NbV3Au2 (P-1, no. 2) by PBEsol => atomic volume 15.1 Å^3/atom
TlNa2CuO2 (I4mm) by PBEsol => atomic volume 16.1 Å^3/atom
Cs2HgGeCl6 (Fm-3m) by HSE12 => atomic volume 30.0 Å^3/atom
In2SbAlP3As (Pm, no. 6) by HSEsol => calculated band-gap energy 0.00 eV
L12 TiPt3 (Pm-3m, no. 221), at 4 GPa by HISS+SOC (remark: without LO-TO splitting) => highest-frequency Γ mode without LO–TO splitting 186 1/cm
Zn3Ga2Se6 (R3), -1% uniaxial strain along [0001] by DD-r²SCANH => calculated band-gap energy 2.62 eV
ordered Ge0.5Si2.5N4 (F-43m, no. 216), at 2 GPa by r2SCAN => frequency of the lowest Γ-point optical mode (negative values denote imaginary frequencies) 300.1 1/cm, lattice thermal conductivity (κxx + κyy + κzz)/3 at room temperature 86.92 W/m·K, orientation-averaged phonon thermal conductivity at room temperature for isotopically pure material 92.91 W/m·K
RbLiCdTe2 (I-4m2, no. 119) by PBEsol => bulk modulus 21 GPa
Ca2Mg3CdSb4 (Cm, no. 8) by LDA => harmonic average of the effective mass of holes over crystal directions 0.191 m_0, mixing enthalpy with respect to P-3m1 CaMg2Sb2 and P-3m1 CaCd2Sb2 -5.346 meV per atom
SrTiF5 (C2/c), at 1.5 GPa by HSE06 => max. atomic spin moment ms 0.761 μB
HfO2 (Pca21), -4.5% uniaxial strain along [001] by evGW0@r²SCAN => calculated band-gap energy 6.33 eV; vs measured: unstrained HfO2 (phase not stated): band gap = 5.8 eV
Ta5NbC2N4 (Amm2, no. 38) by PBEsol => electrical resistivity at 300 K 25.6 μΩ cm
Nb3Rh2Pt (P4/mmm, no. 123) by PBEsol => frequency of the lowest Γ-point optical mode (negative values denote imaginary frequencies) 80.40 1/cm, ρab (phonon-limited, 300 K) 16.83 μΩ cm, phonon resistivity ρph parallel to c at room temperature 19.88 μΩ cm, electron-phonon coupling strength λ 0.728, mean free path le of conduction electrons at room temperature 4.726 nm
Y2ZnIn3 (Cm, no. 8) by PBEsol => polycrystalline longitudinal sound velocity 4.256 km/s, polycrystalline shear wave velocity 2.512 km/s, Debye temperature from elastic constants 291.0 K
Zr6IrPd (I4/mmm, no. 139), on the lattice of Ti6IrPd by HSE06 => calculated band-gap energy 0.00 eV
Cu3TaSeS2Te (Cm, no. 8) by PET-OMat-S (machine-learned potential) => polycrystalline shear wave velocity 2.007 km/s, Debye temperature from elastic constants 233.0 K
AlB2As3 (I-4m2, no. 119) by r2SCAN => a 3.561 Å, c-axis lattice parameter 15.66 Å, D_calc 4.571 g/cc, average distance from each atom to its closest neighbor 2.170 Å, d_min(Al–first shell) 2.385 Å, maximum first-shell bond length around aluminum 2.385 Å
Ag2AlBTeSe3 (P1, no. 1) by PBEsol (remark: doubtful) => ε∞ (isotropic average) 9.127, polarization-averaged long-wavelength refractive index 3.021
LaOs2Al2B (P4/mmm, no. 123) by TM => ΔHf -0.49 eV per atom
ordered InZr0.5Ti0.5 (P4mm, no. 99) by HSE06 => frequency of the lowest Γ-point optical mode (negative values denote imaginary frequencies) 35.88 1/cm
Sc6CoNi3Zn2 (I4mm, no. 107) by LDA (remark: doubtful: it includes the strain energy of another functional's geometry) => ΔHf -0.46 eV per atom
Zn4Si (Im-3m, no. 229) by PET-MAD-S 1.6 (machine-learned potential) => Voigt–Reuss–Hill shear modulus 15.43 GPa, isotropic Young's modulus in the Voigt–Reuss–Hill (VRH) scheme 43.19 GPa, elastic modulus C11 76.76 GPa, elastic modulus C12 68.71 GPa, elastic modulus C44 34.49 GPa, νH 0.399
AuSbSn (P4/nmm, no. 129) by vdW-DF-C09 => density of states N(E) averaged over approximately EF ± 0.2 eV 0.405 states/eV per atom
NiAu4Li (P4/mmm, no. 123) by PBEsol => frequency of the lowest Γ-point optical mode (negative values denote imaginary frequencies) 44.40 1/cm
CsMg4As3 (P4/mmm) by PET-OMAD-S (machine-learned potential) => frequency of the lowest Γ-point optical mode (negative values denote imaginary frequencies) 41.83 1/cm, lattice thermal conductivity (κxx + κyy + κzz)/3 at room temperature 1.816 W/m·K, κ_lat ⊥ c at room temperature 2.467 W/m·K, lattice thermal conductivity in the c direction at room temperature 0.516 W/m·K, orientation-averaged phonon thermal conductivity at room temperature for isotopically pure material 1.863 W/m·K
TaMo3S4Se2Te2 (P3m1) by rVV10 => frequency of the lowest Γ-point optical mode (negative values denote imaginary frequencies) 15.08 1/cm
La2Ni2AsP (P-6m2, no. 187) by PBEsol => elastic modulus C33 149.3 GPa, elastic modulus C44 53.21 GPa, ħω_p (directional average) 2.555 eV, unscreened plasma energy in the basal plane 2.930 eV, unscreened plasma frequency along c 1.551 eV, directionally averaged resistivity–mean free path product 29.44 10⁻¹⁶ Ω m²
LaLuO3 (Pnma, no. 62) by PBEsol => ΔHf -3.54 eV per atom
La2CuOsSi6 (Amm2) by rMS-RPBEl (remark: doubtful: it includes the strain energy of another functional's geometry) => ΔHf -0.52 eV per atom
TaMoCo6 (P4/mmm, no. 123) by HSE06 => calculated band-gap energy 0.00 eV
chalcopyrite AgAlS2 (I-42d, no. 122), +2.4% biaxial strain in the (110) plane by r2SCAN => atomic volume 21.7 Å^3/atom; vs measured: unstrained AgAlS2 (I-42d): volume = 20.80 Å³/atom (diffraction)
K2SBr6 (Fm-3m, no. 225), on the lattice of K2SCl6 by HSE06 => average distance from each atom to its closest neighbor 2.668 Å, mean distance between the Br site and its first-shell neighbors 2.435 Å